Simulation summary

Task: estimate the r2SCAN result for BaSc2Si3O10 (P21/m).
Answer: formation enthalpy -3.39 eV atom⁻¹

Q: What does anisotropic Eliashberg theory in r²SCAN give for hexagonal InPdSc (P6̄2m, No. 189)?
A: The r2SCAN superconducting critical temperature from the anisotropic Eliashberg equations is 0.5 K.

Q: What does r2SCAN give for orthorhombic GaCa₂Ge (Amm2, No. 38)?
A: The formation enthalpy is -0.70 eV atom⁻¹.

Task: estimate the r²SCAN+D4 result for monoclinic WS₄ (C2, No. 5).
Answer: calculated bandgap 1.48 eV

Q: What does r²SCAN+U give for elpasolite-type K2LiFeF6 (Fm-3m)?
A: The r²SCAN+U percentage of the other modes' thermal expansion canceled at room temperature by phonons that harden on expansion is 0.0 %.

Q: What does r2SCAN give for monoclinic AlLi₃GeO₅ (C2/c, No. 15)?
A: The formation enthalpy is -2.41 eV atom⁻¹.

Measurements on Cu2SrO2 (I41/amd) find a band gap of 3.3 eV.
Task: estimate the DD-r²SCANH with spin-orbit coupling result for tetragonal Cu₂SrO₂ (I4₁/amd, No. 141).
Answer: calculated bandgap 3.45 eV

Task: estimate the linear response in PBEsol result for rhombohedral Zr₃CaP₄ (R3̄m, No. 166).
Answer: electron-phonon coupling constant λ 0.41